LiRhSe2 [P-3m1, No. 164], pressurized to 4 GPa
functional: DFT (LDA)
volume per atom: 16.1 Å³/atom

titanium monotelluride [P-6m2, No. 187]
functional: DFT-PBEsol
volume per atom: 20.4 Å³/atom
experiment: TiTe (P63/mmc): volume = 20.34 Å³/atom (diffraction)